1. TaMoReSe$_{6}$ (Cm): rev-vdW-DF2 calculated smallest direct gap 0.946 eV
2. Ta$_{3}$B$_{4}$ (Immm), biaxial ε$_{∥}$ = -1.2%, (001) plane: r2SCAN meta-GGA a-axis length 3.099 Å, lattice constant b 3.250 Å, c 14.12 Å, crystal density 13.69 g/cc, avg. NN distance r$_{NN}$ 2.060 Å, shortest Ta–neighbor distance in the first coordination shell 2.357 Å; vs experimental value: Ta3B4 (Immm): a = 3.133 Å (on the paper's own axes); unstrained Ta3B4 (δ, orthorhombic, Immm): density 13.6 g/cm³ (theoretical density)
3. vacancy-ordered double perovskite Rb2SeBr6 (Fm-3m), -1.2% uniaxial strain along [111]: DFT-LDA calculated bandgap energy 1.72 eV
4. Mg$_{6}$CdAl (P4/mmm): PBEsol+D3(BJ) (remark: doubtful: it includes the strain energy of another functional's geometry) enthalpy of formation -0.02 eV/atom
5. BeFe$_{2}$Si (Fm$\bar{3}$m): DFT (PBEsol) N(E) within ~0.2 eV of E$_{F}$ 0.927 states/eV per atom, ⟨v$_{F}$⟩ 3.502 10⁵ m/s, electron spin polarization in an energy window around E$_{F}$ -43.25 %, maximum spin magnetic moment on a single atom 0.557 Bohr magnetons
6. PbGe$_{4}$ (R$\bar{3}$m): TASK N(E) within ~0.2 eV of E$_{F}$ 0.261 states/eV per atom
7. NpSn$_{3}$ (P4/mmm): DFT (PBEsol) average volume per atom 23.8 Å^3/atom; vs experimental value: NpSn3 (Pm-3m): volume 24.77 Å³/atom (diffraction)
8. rhombohedral potassium metaniobate, biaxial ε$_{∥}$ = -3%, (11$\bar{2}$0) plane: r2SCAN+D3(BJ) calculated bandgap energy 2.42 eV
9. Cd$_{3}$STe$_{2}$ (Imm2), biaxial ε$_{∥}$ = -3%, (001) plane: SOGGA strain-induced change in total energy 8.044 meV atom⁻¹, mean in-plane normal stress in the tension-positive convention -1.370 GPa
10. Pd$_{3}$Ni$_{3}$Ag$_{2}$AuSn$_{6}$ (R3): PET-OMat-S (machine-learned potential) enthalpy of formation -0.28 eV/atom
11. LaSrZn$_{2}$Sn$_{2}$ (P$\bar{3}$m1): PET-OMat-S (machine-learned potential) Hill-averaged shear modulus G$_{H}$ 30.35 GPa, modulus of elasticity (Hill average) 73.83 GPa, elastic stiffness constant C$_{11}$ 104.7 GPa, elastic stiffness constant C$_{12}$ 21.04 GPa, elastic stiffness constant C$_{13}$ 26.63 GPa, elastic stiffness constant C$_{33}$ 51.33 GPa
12. C$_{10}$H$_{10}$F$_{6}$IN$_{2}$P (C2/m), biaxial ε$_{∥}$ = -1.5%, (100) plane: rVV10 calculated bandgap energy 3.41 eV
13. ilmenite-type ZnSiO3 (R-3), +3.6% uniaxial strain along [0001]: DFT (PBEsol) electron effective mass 0.33 m₀
14. HfTi$_{2}$VO$_{8}$ (C222): DFT-LDA N(E) within ~0.4 eV of E$_{F}$ 0.343 states/eV per atom, electron spin polarization in an energy window around E$_{F}$ 80.25 %, maximum spin magnetic moment on a single atom 0.708 Bohr magnetons
15. In$_{4}$Al$_{2}$NAs$_{5}$ (P3m1): r2SCAN meta-GGA reflectivity at 589 nm 30.30 %, RI at 589 nm 3.405, imaginary part of the refractive index at 589 nm 0.371, RI at 193 nm 1.402, imaginary part of the refractive index at 193 nm 2.413
16. Ru$_{3}$Cu (Pmm2): r2SCAN meta-GGA average volume per atom 13.2 Å^3/atom
17. Mg$_{2}$CuGaSe$_{4}$ (Aem2): ωB97X (remark: doubtful: it includes the strain energy of another functional's geometry) energy relative to the I$\bar{4}$2m ordering 14.78 meV atom⁻¹
18. C$_{18}$H$_{16}$S$_{2}$ (P2$_{1}$/c), pressure: 3 GPa: rVV10 (remark: doubtful: the cell isn't fully relaxed) reciprocal of the direction-averaged inverse hole effective mass 2.910 m₀
19. antiperovskite Ba$_{3}$SnO, -3% [001] uniaxial strain: MACE-MPA-0 (machine-learned potential) average volume per atom 32.7 Å^3/atom; vs experimental value: unstrained Ba3SnO (Pm-3m): volume 32.34 Å³/atom (diffraction)
20. Ti2Mn2Ir2GaSi (C222), spins up-up-down: DFT (PBEsol) (remark: doubtful) net spin moment 0.09 μB/atom
21. CsHgAlP$_{2}$ (C2/m): DFT (PBEsol) average volume per atom 27.9 Å^3/atom
22. Bi$_{2}$OS$_{2}$ (P4/nmm): DD-PBE0 calculated smallest direct gap 1.197 eV; vs experimental value: optical gap 0.99 eV (from a Tauc plot that assumes a direct transition, at an unstated temperature, by diffuse reflectance, on a powder)
23. Sr$_{2}$ZrPd$_{3}$Sb$_{4}$ (P$\bar{4}$m2): DFT-LDA enthalpy of formation -0.81 eV/atom
24. V$_{3}$Cr$_{3}$Sb$_{2}$ (R32), pressure: 5 GPa: r2SCAN meta-GGA N(E) within ~0.2 eV of E$_{F}$ 0.746 states/eV per atom
25. ordered HgS$_{0.25}$Se$_{0.75}$ (Pmm2): r2SCAN+rVV10 enthalpy of formation -0.23 eV/atom
26. Ga$_{4}$AlInN$_{6}$ (R3): DFT (PBEsol) calculated bandgap energy 1.73 eV
27. Ca$_{3}$Hg$_{2}$As$_{4}$ (C2/m), in the Ca$_{3}$Zn$_{2}$As$_{4}$ lattice: HSE06 hybrid DFT calculated bandgap energy 0.00 eV
28. K$_{2}$CdSiTe$_{4}$ (Fmm2): r2SCAN meta-GGA average volume per atom 33.5 Å^3/atom
29. EuNiGe$_{3}$ (I4mm): DFT (PBEsol) enthalpy of formation -0.62 eV/atom
30. Sc$_{2}$Ni$_{2}$Ge$_{3}$ (Cmcm): HSE06 hybrid DFT (remark: doubtful: it includes the strain energy of another functional's geometry) enthalpy of formation -0.74 eV/atom
31. Pb$_{2}$GeS$_{4}$ (P2$_{1}$/m): HSE06 hybrid DFT calculated bandgap energy 2.31 eV; vs experimental value: Pb2GeS4 (α, monoclinic, P21/c): band gap 2.29 eV
32. RbCdCl$_{2}$Br (P4/mmm): DFT (PBEsol) θ$_{D}$^el 203.2 K